Computed values

With PET-OMAD-S (machine-learned potential), we obtain for Cu2 Se2 Si1 Te2 Zn1 (Fmm2) (remark: without LO-TO splitting) a highest Γ-point phonon frequency of 364 1/cm. With r²SCAN, we obtain for RuPtO4 (Cmmm) (+1.2% biaxial strain in the (001) plane) (remark: without LO-TO splitting) a highest Γ-point phonon frequency of 705 1/cm. Calculations on ordered CdS₀.₅Te₀.₅ (Pmn2₁) (P = 1.5 GPa) with PET-OMat-S (machine-learned potential) yield a minimum optical phonon frequency ω_min at the Γ point (imaginary modes negative) of 30.13 1/cm. Measurements on Ba1 Cu2 O2 (I41/amd) find a volume of 16.48 Å³/atom (diffraction). With LDA+U, we obtain for Ba1 Cu2 O2 (I4₁/amd) an atomic volume of 15.5 A^3/atom. In experiments on Ge0.25Si0.75 (alloy, amorphous), the thermal conductivity is 0.76 W/(m K) (film, differential 3-omega). With r²SCAN, we obtain for ordered Ge₀.₂₅Si₀.₇₅ (P4̄m2) (P = 2 GPa) (remark: doubtful: two programs disagree under PBEsol) a κL along the c axis at 300 K of 80.70 W m⁻¹ K⁻¹. Calculations on P3 Ta2 (P6̄m2) with r²SCAN yield a DOS near EF (about ±0.2 eV) of 0.612 states/eV per atom, an orientationally averaged unscreened plasma frequency of 3.172 eV, an ωp (basal plane) of 3.409 eV, an unscreened plasma frequency along c of 2.634 eV, a direction-averaged ρλ of 17.36 10⁻¹⁶ Ω m² and a bulk resistivity × MFP, basal plane of 16.42 10⁻¹⁶ Ω m². With PBEsol, we obtain for InAlN2 (Pmn21) an atomic volume of 12.7 A^3/atom. Calculations on MoGeO2 (C2/m) (-3% biaxial strain in the (010) plane) with LDA yield a minimum optical phonon frequency ω_min at the Γ point (imaginary modes negative) of 66.06 1/cm.